Calculated properties

We ran PBEsol on an iron-for-aluminum substitution (next to 6 Al, 3 Co, 4 Rh and 1 Ru) in RuRh$_{2}$Co$_{2}$Al$_{5}$ (Cm, no. 8) (substituted fraction x = 1/15) (remark: doubtful: it relaxed to a cell whose proportions differ from the given one's by over 8%) and found that its substitution energy E$_{sub}$ is 1.91 eV.
We ran PBEsol on the (100) surface plane of FeCuAl (P4/nmm, no. 129) (t$_{film}$ = 7.3 Å) and found that its mean density of states in a window of roughly ±0.2 eV centred on E$_{F}$ is 0.529 states/eV per atom, its DOS spin polarization near E$_{F}$ is -36.68 % and its largest atomic spin magnetic moment is 2.716 μ_B.
We ran r²SCAN+SOC on an indium-for-antimony substitution in Hf$_{6}$IrSb$_{2}$ (P31m, no. 157) (substituted fraction x = 1/6) (remark: doubtful: it includes the strain energy of another functional's geometry) and found that its substitution energy E$_{sub}$ is 1.28 eV.
When Ta4W4Mo3 (C2/m) is calculated with r²SCAN, the formation energy from the elements is -0.09 eV atom⁻¹.
When the (100) surface of ZrAgAl (Cmcm) (9.3 Å film) is calculated with r²SCAN, the average nearest-neighbor distance is 2.709 Å, the extent of the slab's atomic coordinates along the surface normal is 8.178 Å and the shortest interatomic distance is 2.602 Å.
When a neutral Br vacancy in RbLiAg2Br4 (I222) (32-atom cell, from the pure elements) is calculated with r²SCAN, the defect formation energy is 3.48 eV.
When the (10-11) surface plane of KRuO$_{3}$ (R-3m, no. 166) (t$_{film}$ = 13.4 Å) is calculated with r²SCAN, the work function is 3.24 eV.
When the neutral oxygen vacancy (site 2 of 4) in lutetium disilicate (Lu$_{2}$Si$_{2}$O$_{7}$) (P4$_{1}$2$_{1}$2, no. 92) (44 atoms per supercell, pure elements as reference) is calculated with MACE-MPA-0 (machine-learned potential), the defect formation energy is 6.70 eV.
We ran PBEsol on TiV$_{5}$Mn$_{4}$ (P4/mmm, no. 123) and found that its lowest ω$_{opt}$(Γ) (< 0 if imaginary) is 76.00 cm-1.
When Be$_{2}$Si$_{2}$P$_{3}$As (C2, no. 5) is calculated with HSE06, the calculated widest gap in the density of states around E$_{F}$ is 1.649 eV and the calculated occupied-unoccupied gap is 1.649 eV.
When Zr6GaSb2 (P-62m) is calculated with HSE06, the mean density of states in a window of roughly ±0.4 eV centred on E$_{F}$ is 0.309 states/eV per atom.
When Hf4CoP (P4/mcc) is calculated with r²SCAN, the mean density of states in a window of roughly ±0.4 eV centred on E$_{F}$ is 0.834 states/eV per atom.
We ran LDA on the neutral titanium vacancy (site 2 of 2) in Ti$_{6}$C$_{5}$O (C2/m, no. 12) (36 atoms per supercell, pure elements as reference) (remark: doubtful: it includes the strain energy of another functional's geometry) and found that its defect formation energy is 7.40 eV.
We ran r²SCAN on neutral interstitial nitrogen in Mg$_{14}$SiSb (P-6m2, no. 187) (32 atoms per supercell, pure elements as reference) and found that its defect formation energy is -1.89 eV.
When Hf$_{2}$C (Fd-3m, no. 227) is calculated with HSE06, the mean density of states in a window of roughly ±0.4 eV centred on E$_{F}$ is 0.298 states/eV per atom.
When the (10-10) surface plane of CoNiGe (P-62m, no. 189) (t$_{film}$ = 22.8 Å) is calculated with PET-OMat-S (machine-learned potential), the γ$_{surf}$ is 1.78 J/m^2.
We ran rVV10 on a neutral Ge vacancy (site 1 of 2) in GeC (P2/m) (32-atom cell) and found that its calculated occupied-unoccupied gap is 0.139 eV.
When germanium (Ge) (I4/mmm, no. 139) is calculated with r²SCAN-L, the cell volume per atom is 19.3 Å3/atom. As measured, Ge (Fd-3m) has a volume of 22.64 Å³/atom (298 K, diffraction).
We ran HISS on the (110) surface plane of HfV$_{2}$O$_{6}$ (C2/m, no. 12) (t$_{film}$ = 9.7 Å) and found that its ionization potential (IP) is 7.71 eV.
When the (001) surface plane of HfGe (Fm-3m, no. 225) (t$_{film}$ = 21.5 Å) is calculated with r²SCAN+SOC, the mean density of states in a window of roughly ±0.2 eV centred on E$_{F}$ is 0.178 states/eV per atom.
When the (001) surface of Ta6W5Al (Immm) (20.5 Å film) is calculated with HSE06, the mean density of states in a window of roughly ±0.2 eV centred on E$_{F}$ is 0.562 states/eV per atom.
When a bromine-for-fluorine substitution in PbFCl-type lanthanum sulfofluoride (12.5% Br-doped) is calculated with HSE06, the a is 4.079 Å, the lattice constant c is 7.215 Å, the average distance from the impurity site to the 12 nearest atoms is 3.047 Å and the relative change in volume per atom is 5.330 %.
When Pd$_{5}$AgZn$_{4}$ (P4/mmm, no. 123) is calculated with PBEsol, the formation energy from the elements is -0.49 eV atom⁻¹.
When an arsenic-for-tellurium substitution (next to 3 Mg and 1 Zn) in MgZn$_{2}$SeTe$_{2}$ (P3m1, no. 156) (substituted fraction x = 1/18) is calculated with MS-B86bl (remark: doubtful: it includes the strain energy of another functional's geometry), the substitution energy E$_{sub}$ is 1.60 eV.